DFT results

According to PBEsol+SOC, tetragonal VNi in P4/nmm, tetragonal has an average DOS within approximately ±0.2 eV of the Fermi level of 0.879 states/eV per atom.

At the r2SCAN+rVV10 level, orthorhombic Zr₃Ni₄Sb₂As₂ in Fmm2, orthorhombic shows a theoretical widest band gap in the vicinity of the Fermi level of 0.592 eV and a theoretical gap between the highest occupied and lowest unoccupied levels of 0.592 eV.

At the PET-OMat-S (machine-learned potential) level, orthorhombic TiCu₅Ag₃ in Imm2, orthorhombic shows a bulk modulus K of 113 GPa.

At the r2SCAN level, Ni substituting for Pd in 1T-PdSe2 in P-3m1 (1 in 9) shows an average DOS within approximately ±0.4 eV of the Fermi level of 0.383 states/eV per atom.

At the r2SCAN level, Hg replacing Ag (Hg_Ag) (5-fold site) in tetragonal Ag₆SiSO₈ in I4₁/amd, tetragonal (1 in 12) shows a lattice parameter along the a axis of 6.954 Å, a lattice parameter c of 18.15 Å, an average distance from the dopant site to its 2 nearest neighbors of 2.254 Å and an atomic volume change ΔΩ/Ω0 of 1.141 %.

According to optB88-vdW, an atomically thin sheet of monoclinic Hf₂Zr₂VSe₁₀ in C2/m, monoclinic (1 layer) (remark: doubtful: it includes the strain energy of another functional's geometry) has a heat of formation of -1.18 eV per atom.

According to r2SCAN, Fe₂AlB₂ MAB phase has a lattice parameter along the a axis of 2.893 Å, a b-axis lattice constant of 10.93 Å, a lattice parameter c of 2.864 Å, a calculated density of 5.875 g/cm³, a ⟨dNN⟩ of 2.000 Å and an average distance between Al and its 2 nearest neighbours of 2.250 Å. In the lab, Fe2AlB2 (Cmmm) shows a = 2.923, b = 11.027, c = 2.865 Å (powder XRD, on the paper's own axes).

According to r2SCAN+SOC, Mg replacing Bi (Mg_Bi) in cubic PtPdAuBi in F4̄3m, cubic (1 in 8) has an average DOS within approximately ±0.4 eV of the Fermi level of 0.427 states/eV per atom.

At the HSE06 level, a neutral Al vacancy (site 2 of 2) in Ir5GaAl4 in P4/mmm (40-atom cell) shows an average DOS within approximately ±0.4 eV of the Fermi level of 0.103 states/eV per atom.

According to HSE06, Sb replacing Si (Sb_Si) (site 2 of 2) in rhombohedral Ti₂Si₂MoC₅ in R3m, rhombohedral (1 in 8) has an average DOS within approximately ±0.4 eV of the Fermi level of 0.191 states/eV per atom.

According to PBEsol, a neutral As vacancy (site 3 of 7) in In5Ga2As7 in R3m (42-atom cell) (remark: doubtful: it relaxed to a cell whose proportions differ from the given one's by over 8%) has a net μ_spin per cell of 0.555 μ_B and a largest on-site spin moment of 0.052 μ_B.

According to r2SCAN+SOC, a (110)-oriented tetragonal RhPt₂Zn₃ surface in P4/mmm, tetragonal (10.7 Å film) has a work function Φ of 4.98 eV.